DFT results

formula & space group & case & functional & volume [Å³ per atom] & observed \\
\hline
Ta2B & I4/mcm & +3% biaxial strain in the (001) plane & PET-OMAD-S (machine-learned potential) & 13.9 & unstrained Ta2B (I4/mcm): volume = 13.56 Å³/atom (diffraction) \\
monoclinic Ti2TaS2Se4 & Cm & -0.5% biaxial strain in the (001) plane & rVV10 & 21.6 & - \\
monoclinic V6PdPtSi4 & Pm & -2% uniaxial strain along [010] & PET-OMat-S (machine-learned potential) & 13.6 & - \\
La2P & I4/mmm & - & SevenNet-0 (machine-learned potential) & 27.6 & - \\